Computed values

* TiSc4N5 [I4/m, No. 87]: DFT (r2SCAN) cell volume per atom 11.0 Å³/atom
* MoSe2 [P-6m2]: r2SCAN+rVV10 ΔEf -0.75 eV per atom [experimental value: MoSe2 (P63/mmc): formation enthalpy = -234.4 kJ/mol (298 K, fluorine combustion calorimetry)]
* Ag2CaNa [Fm-3m, No. 225]: DFT (r2SCAN) shear modulus 13.2 GPa, Young's modulus 35.3 GPa
* Hf2YbSrO6 [Pmn2_1, No. 31]: DFT (r2SCAN) calculated density 8.99 g/cc, energy above the convex hull of competing phases 11 meV atom⁻¹, cohesive energy 6.98 eV per atom
* PdMg2Sb [F-43m, No. 216]: DFT (r2SCAN) net magnetic moment μ 0.00 μ_B/atom
* LaY2Si6N11 [P4bm]: DFT (r2SCAN) ΔEf -1.51 eV per atom
* BiCdBaCs2As [Pmc2_1, No. 26]: hybrid DFT (HSE06) theoretical energy band gap 0.75 eV
* IrLi2 [P6/mmm, No. 191], spin-orbit: if heavy: the bands' velocities (r2SCAN, with PBEsol's spin-orbit correction) plasma frequency ωp (r²SCAN, with any spin-orbit correction) 6.57 eV
* Au4Nb [I4/mmm, No. 139]: DFT (r2SCAN) shear modulus 30 GPa, Young's modulus 84 GPa
* IrTe [R-3m]: r2SCAN+D4 calculated density 11.85 g/cc, energy above the convex hull of competing phases 350 meV atom⁻¹, DOS at the Fermi level 0.83 per eV per atom
* ScAuTe [P4/nmm, No. 129]: DFT (r2SCAN) cell volume per atom 22.8 Å³/atom
* zinc-blende GaP: hybrid DFT (HSE06) cell volume per atom 20.4 Å³/atom [experimental value: volume = 20.24 Å³/atom (diffraction)]
* Sc6C2O2N [C2/m]: DFT (PBEsol) net magnetic moment μ 0.00 μ_B/atom
* In8As7P [F-43m, No. 216]: G0W0 with spin-orbit coupling theoretical energy band gap 0.40 eV
* Te2Se [C2]: DFT (r2SCAN) B0 16 GPa
* Cu4Ge2HI4Br [P-3m1, No. 164]: r2SCAN with independent particles and HSE06's gap, where absorption reaches 1 per μm E(α = 1 μm⁻¹) 1.34 eV
* GaPSe4 [P-42c, No. 112]: r2SCAN's bands fitted to HSE06's (with spin-orbit coupling) E_CBM − E_VBM of the bands used (HSE06+SOC) 2.32 eV
* SnZnHg2Cs2Sb4 [P3m1, No. 156]: DFT (r2SCAN) (remark: without scattering by electrons; metallic, and in good metals electrons carry most of the heat; the lattice part leaves out scattering by electrons, so may be too high) κL along a at 300 K (BTE, r2SCAN) 0.97 W m⁻¹ K⁻¹, lattice thermal cond. κ_latt ∥ b (T = 300 K, r2SCAN, Boltzmann eq.) 0.97 W m⁻¹ K⁻¹, κL along c at 300 K (r2SCAN-BTE) 0.24 W m⁻¹ K⁻¹, direction-averaged phonon thermal conductivity of the isotopically pure crystal at 300 K from the Boltzmann transport equation with r2SCAN 0.73 W m⁻¹ K⁻¹, max. principal κL (300 K, BTE, r2SCAN) 0.97 W m⁻¹ K⁻¹
* Zn3Ca2Ba2As3F5 [P4/nmm, No. 129]: DFT (r2SCAN) energy above the convex hull of competing phases 35 meV atom⁻¹
* RbMg3AuTe4 [R-3m]: HSEsol net magnetic moment μ 0.00 μ_B/atom
* Ag8BrCl [P4/nmm]: DFT (r2SCAN) width of the transparency window above the lowest plasmon 0.00 eV, width of the energy window where the principal components of Re ε differ in sign 0.36 eV, metric chroma (C*) 25, L* value 88, CIELAB red–green component -6, yellowness (b*) 24
* chalcopyrite AgAlSe2 [I-42d], carriers: both: HSE06 with spin-orbit coupling where it matters electron effective mass 0.18 m_0
* Li4RhN2 [P63/mmc]: DFT (r2SCAN) B0 75 GPa
* Pd5P8S2 [P2_1/c, No. 14], carriers: electrons: hybrid DFT (HSE06) min[E_CB2(k) − E_CB1(k)] for k near the CBM (HSE06) 0.00 eV, HSE06 minimum same-k energy spacing from the lowest conduction band to the next near the conduction band minimum (up to 5 eV) 0.00 eV